First-principles data

Formula & Space group & Theory & Result & experiment \\
\hline
tetragonal RuIr$_3$ intermetallic & I4/mmm & r2SCAN meta-GGA & bulk modulus B 371 GPa & Ir0.75Ru0.25 (alloy, Fm-3m): bulk modulus 332 GPa (X-ray diffraction in a diamond anvil cell) \\
Ba3Au2O6 & Pmmm & r²SCAN+rVV10 & calculated electronic band gap 1.91 eV & - \\